DFT results

According to DFT (r2SCAN), orthorhombic NiCo2ZrB2 (space group Cmmm) has a calculated density of 7.83 g/cm^3, an energy relative to competing phases of 72 meV per atom, a cohesive energy of 5.85 eV/atom and a DOS(EF) of 0.47 per eV per atom.
According to r²SCAN+rVV10, monoclinic FePbSr2O6 (space group P21/c) has a largest site-resolved magnetic moment of 3.04 μ_B, a spontaneous magnetization of 0.00 T and a magnetic energy difference ΔE = E_other − EFM (lowest-energy other order) of -18 meV per magnetic atom.
At the vdW-DF-cx level, trigonal magnesium borohydride (Mg(BH4)2) (space group P-3m1) shows a V/N of 9.6 A^3/atom.
According to r²SCAN+rVV10, cubic IrAs (space group F-43m) has a calculated density of 10.96 g/cm^3, a cohesive energy of 5.31 eV/atom and a DOS(EF) of 0.521 per eV per atom.
According to DFT (r2SCAN), MoMn3B4 (space group Pmm2) has a total magnetic moment per atom of 0.87 μ_B/atom.
At the DFT (r2SCAN) level, tetragonal Ru2KP2 (space group I4/mmm) shows a bulk modulus of 55 GPa.
At the DFT (PBEsol) level, tetragonal TlPdEu2 (space group P4/mmm) shows a f → unoccupied band transition energy within Hubbard-I of 0.6 eV.
According to DFT (r2SCAN), ZrTiO4 (space group I41/a) has a total magnetic moment per atom of 0.00 μ_B/atom.
According to r²SCAN+U, cubic RuCr3Li2O8 (space group P4332) (remark: the magnetic order is undecided) has a largest site-resolved magnetic moment of 2.40 μ_B, a spontaneous magnetization of 0.49 T and a magnetic energy difference ΔE = E_other − EFM (lowest-energy other order) of -62 meV per magnetic atom.
According to HSE06+D3, tetragonal Lu2Ba3O5Cl2 (space group I4/mmm) has a calculated bandgap energy of 5.11 eV.
According to DFT (r2SCAN), hexagonal Hg2BaF6 (space group P-6) has a calculated density of 8.48 g/cm^3, an energy relative to competing phases of 43 meV per atom and a cohesive energy of 3.34 eV/atom.
According to PBE force theorem, Monte Carlo, tetragonal PdFeBaAs2 (space group I4/mmm) (transition: Néel) has a T_N (magnetic force theorem) of 247 K.
Experimentally, RbI (Fm-3m) has a volume of 49.21 Å³/atom (diffraction). According to DFT (r2SCAN), CsCl-type rubidium iodide (space group Pm-3m) has a V/N of 43.5 A^3/atom.
According to DFT (r2SCAN), DyVO4 (space group I41/amd) (remark: 4f moments left out) has a total magnetic moment per atom of 0.00 μ_B/atom.
At the DFT (r2SCAN) level, hexagonal Sr2TlO3Br (space group P-6m2) shows a total magnetic moment per atom of 0.00 μ_B/atom.
At the DFT (r2SCAN) level, monoclinic MnCa2SbO6 (space group P21/m) shows a calculated density of 4.99 g/cm^3 and an energy relative to competing phases of 16 meV per atom.
According to r²SCAN+rVV10, orthorhombic Au2HgGeTe4 (space group I222) has a ΔHf of -0.05 eV/atom.
At the DFT (PBEsol) level, KNbWO6 (space group Pmn21) shows a calculated density of 5.68 g/cm^3.
At the r²SCANh level, orthorhombic Al4BaS7 (space group Fmm2) shows a calculated bandgap energy of 3.58 eV.
At the r²SCAN+rVV10 level, Sn9Si16O30S20 (space group Cm) shows a V/N of 18.4 A^3/atom.
According to r²SCAN+U, monoclinic W3VO6 (space group Pc) has a V/N of 11.4 A^3/atom.
At the DFT (r2SCAN) level, tetragonal GaPtMn2 (space group I4/mmm) shows a total magnetic moment per atom of 0.00 μ_B/atom.
At the DFT (r2SCAN) level, Li2MgZnAs2 (space group I-42d) shows a calculated density of 3.82 g/cm^3, an energy relative to competing phases of 14 meV per atom and a cohesive energy of 2.76 eV/atom.
At the hybrid DFT (HSE06) level, orthorhombic AlNaRb2P2 (space group Ibam) shows a calculated minimum direct band gap of 2.46 eV.
According to r²SCAN+U, CoCuO2 delafossite (remark: without LO-TO splitting) has a top zone-centre optical mode of 741 cm⁻¹.
At the DFT (r2SCAN) level, hexagonal Au2Th (space group P6/mmm) shows a bulk modulus of 116 GPa.
According to DFT-LDA, GdMoC2 (space group P63/mmc) has a ΔHf of -0.27 eV/atom.
At the DFT (r2SCAN) level, tetragonal GaFeN2 (space group I-42d) shows a ΔHf of -0.34 eV/atom.
Experiment gives SrTe (Fm-3m) a smallest direct gap of 3.6 eV (optical spectroscopy). According to hybrid DFT (HSE06), rock-salt strontium telluride (space group Fm-3m) has a calculated bandgap energy of 2.49 eV.
As measured, CdTi2 (I4/mmm) has a volume of 18.36 Å³/atom (diffraction). According to DFT (PBE), tetragonal CdTi2 (space group I4/mmm) has a V/N of 18.5 A^3/atom.
At the DFT (r2SCAN) level, cubic Be4MnSc (space group F-43m) shows a calculated density of 3.45 g/cm^3, an energy relative to competing phases of 32 meV per atom, a cohesive energy of 3.91 eV/atom and a DOS(EF) of 0.60 per eV per atom.
According to r²SCAN+U+rVV10, Rb3Ni2MnCl9 (space group P4/mmm) has a total magnetic moment per atom of 0.00 μ_B/atom.